{"compound": "ordered Hf0.25Zr0.75S2", "space_group": "I-42m", "system": "P = 1.5 GPa", "method": "PBE", "electron effective mass [electron masses]": 0.26}
{"compound": "ordered Mg0.5Zn0.5O", "space_group": "Pmn21", "system": "uniaxial strain ∥ [010]: -1%", "method": "revPBE+D3", "remark": "without LO-TO splitting", "highest zone-center phonon [cm⁻¹]": 535}
{"compound": "lead ruthenium oxide PbRuO3", "space_group": "Pm-3m", "method": "PET-OMat-S (machine-learned potential)", "volume [Å³ per atom]": 13}
{"compound": "ordered In0.6Al0.4Sb", "space_group": "Imm2", "method": "PBE0@PBE", "computed band gap [eV]": 1.4}
{"compound": "Sn2HfGeSi2N8", "space_group": "Pm", "system": "-1.6% biaxial strain in the (001) plane", "method": "LDA", "electron effective mass [electron masses]": 0.33}
{"compound": "strontium lead hafnium oxide Sr2PbHfO6", "space_group": "P4/mmm", "method": "HSE06", "computed smallest direct gap [eV]": 2.675}
{"compound": "intermetallic FeNi", "space_group": "R-3m", "method": "PW91", "density of states within about 0.2 eV of the Fermi level [states/eV per atom]": 0.885, "mean Fermi velocity [10⁵ m/s]": 3.547, "spin polarisation near the Fermi level [%]": -47.65, "largest spin moment on one atom [μB]": 2.469, "measured": "Fe0.5Ni0.5 (alloy, Fm-3m): ordered moment = 2.54 μB (single crystal, for Fe, 300 K, disordered, neutron scattering)"}
{"compound": "Ga3AlP3Sb", "space_group": "P3m1", "method": "PET-OMAD-S+D3(BJ) (machine-learned potential)", "volume [Å³ per atom]": 21}
{"compound": "orthorhombic platinum silicide", "system": "+1.5% (001) biaxial strain", "method": "PBE", "lattice constant a [Å]": 5.742, "lattice constant b [Å]": 3.690, "lattice constant c [Å]": 5.898, "density [g/cm³]": 11.86, "mean distance to the nearest neighbour [Å]": 2.440, "shortest distance from Si to its first shell of neighbours [Å]": 2.440, "measured": "PtSi (Pnma): a = 5.595, b = 3.603, c = 5.932 Å (diffraction, on the paper's own axes); unstrained PtSi (MnP type, Pnma): density = 12.394 g/cm³ (X-ray density)"}
{"compound": "ordered Sn0.5Si0.125Ge0.375", "space_group": "P3m1", "method": "LDA", "remark": "doubtful", "density of states within about 0.2 eV of the Fermi level [states/eV per atom]": 0.027}
{"compound": "PbSiGe2", "space_group": "R3m", "system": "using the SnSiGe2 cell parameters", "method": "PBE", "mean distance to the nearest neighbour [Å]": 2.470, "mean distance from the Pb site to its 4 nearest neighbours [Å]": 2.663}
{"compound": "AgAlO2", "space_group": "Pna21", "system": "+2.4% biaxial strain in the (010) plane", "method": "HSE06@PBE", "computed smallest direct gap [eV]": 2.491}
{"compound": "Sn2GeSiO8", "space_group": "Pmmm", "system": "+1.6% uniaxial deformation along [100], cell otherwise fixed", "method": "PBE", "electron effective mass [electron masses]": 0.18}
{"compound": "ordered Ga0.5Al0.5", "space_group": "R-3m", "system": "ε_biax = -3% in the (0001) plane, all other strains zero", "method": "rSCAN", "density of states within about 0.2 eV of the Fermi level [states/eV per atom]": 0.355, "mean Fermi velocity [10⁵ m/s]": 15.04}
{"compound": "ordered Sc0.6In0.4N", "space_group": "R-3m", "system": "uniaxial strain ∥ [0001]: -3.6%", "method": "PBEsol", "volume [Å³ per atom]": 12}
{"compound": "intermetallic TiCu3Al8", "space_group": "C222", "method": "LDA", "density of states within about 0.4 eV of the Fermi level [states/eV per atom]": 0.417}
{"compound": "Sr3CdNb2O9", "space_group": "P-3m1", "method": "PBE", "density [g/cm³]": 5.440, "mean distance to the nearest neighbour [Å]": 2.141, "lattice constant a [Å]": 5.802, "lattice constant c [Å]": 7.382, "mean distance from the Cd site to its 6 nearest neighbours [Å]": 2.237}
{"compound": "Al3B3N5P", "space_group": "Amm2", "method": "LDA", "remark": "doubtful: it includes the strain energy of another functional's geometry", "formation energy [eV per atom]": -0.7}
{"compound": "HfSnSi2O8", "space_group": "Immm", "method": "PBEsol", "volume [Å³ per atom]": 10}
{"compound": "D022 niobium trialuminide", "system": "P = 6 GPa", "method": "r2SCAN", "volume [Å³ per atom]": 15}
{"compound": "selenium (Se)", "space_group": "P3121", "method": "r2SCAN+rVV10", "bulk modulus [GPa]": 21, "measured": "bulk modulus = 9.1 GPa (hexagonal, 298 K)"}
{"compound": "lithium lanthanum tin phosphide LiLaSnP2", "space_group": "Pmmm", "method": "PET-OMAD-S (machine-learned potential)", "volume [Å³ per atom]": 21}
{"compound": "intermetallic Ni15Al4", "space_group": "P4/mmm", "method": "PBEsol", "density [g/cm³]": 7.764, "mean distance to the nearest neighbour [Å]": 2.438, "lattice constant a [Å]": 3.525, "lattice constant c [Å]": 17.02, "mean distance from the Ni site to its first shell of neighbours [Å]": 2.471}
{"compound": "GaB2N2Sb", "space_group": "Cm", "method": "PET-OMAD-S (machine-learned potential)", "remark": "without LO-TO splitting", "highest zone-center phonon [cm⁻¹]": 1178}